Benchmark for Sr3As4 (Fdd2)

Volume: lab: 28.30 Å³/atom (diffraction) | calculated: r2SCAN+rVV10 28.28 Å³/atom; PBE 29.56 Å³/atom; PBEsol 27.77 Å³/atom; PET-OMat-S (machine-learned potential) 29.33 Å³/atom; HSE06 28.75 Å³/atom; MACE-MPA-0 (machine-learned potential) 28.79 Å³/atom; SevenNet-l3i5 (machine-learned potential) 29.27 Å³/atom; r2SCAN 28.78 Å³/atom; SevenNet-0 (machine-learned potential) 29.47 Å³/atom